Q: What does DFT-r2SCAN give for CdB2H8 (P4_2nm)?
A: The volume is 9.5 Å³ per atom.

Task: estimate the MACE-MPA-0 (machine-learned potential) result for GeSiO4 (I-4).
Answer: volume 16.3 Å³ per atom

Task: estimate the DFT (LDA) result for B2 NiAl.
Answer: volume 11.4 Å³ per atom
Experimentally, it has a volume of 11.96 Å³/atom (diffraction).

Q: What does PET-OMAD-S (machine-learned potential) give for Pt2CdGa3 (Pn-3m)?
A: The volume is 18.4 Å³ per atom.

Q: What does PET-OMat-S (machine-learned potential) give for TaAsP (C2/m)?
A: The volume is 17.4 Å³ per atom.

Q: What does SevenNet-0 (machine-learned potential) give for BiNbO4 (Pmn2_1)?
A: The volume is 14.8 Å³ per atom.
Experimentally, BiNbO4 (P-1) has a volume of 13.55 Å³/atom (diffraction).

Task: estimate the DFT-PBEsol result for HfTi5N6 (C2/m).
Answer: volume 9.7 Å³ per atom

Q: What does DFT-PBE give for jacobsite (MnFe2O4) (remark: not the ground state; doubtful)?
A: The volume is 10.7 Å³ per atom.
When it is measured, the volume is 10.96 Å³/atom (diffraction).